Computed values

1. In2B2PAs3 (Cm): HSEsol calculated Eg 0.41 eV
2. BeZn2Se3 (Imm2), at the lattice parameters of BeZn2S3: HSE06 calculated Eg 3.20 eV
3. H2P2ZrO6 (P-3m1): r2SCAN+D3(BJ) calculated Eg 4.88 eV
4. BSe (boron monoselenide) (P63/mmc): HSE06 calculated Eg 0.00 eV
5. BaMnGa2Ge (P4/mmm), (100) biaxial strain, ε = +2.4%: N12 calculated Eg 0.00 eV
6. alpha-selenium dioxide: HSE06+D3(BJ) calculated Eg 5.19 eV
7. Mg4S5O3 (R3): HSE06 calculated Eg 3.23 eV
8. Y3LuCo4 (Cm), at 7.5 GPa: HSEsol (remark: doubtful: it relaxed to a cell whose proportions differ from the given one's by over 8%) calculated Eg 0.00 eV
9. MgHgS2 (P-4m2), external pressure of 1 GPa: PBEsol calculated Eg 1.12 eV
10. TiPtSi (F-43m): r²SCAN calculated Eg 1.10 eV
11. CdI2-type hafnium disulfide: MS1 calculated Eg 1.30 eV; vs experimental value: band gap = 2.02 eV (300 K, transmittance and thermoreflectance)
12. Sr2LaTaO6 (C2/m): HSE06 calculated Eg 5.14 eV
13. Cu2ZnSiS2Te2 (C2), (001) biaxial strain, ε = +0.75%: HSE06 calculated Eg 1.79 eV
14. AgMgVSO3 (P1): r²SCAN calculated Eg 2.05 eV
15. Hg4Se3Te (R3m), at the lattice parameters of Cd4Se3Te: HISS+SOC calculated Eg 0.00 eV
16. SbSCl (antimony sulfochloride) (P3m1): HSEsol calculated Eg 1.69 eV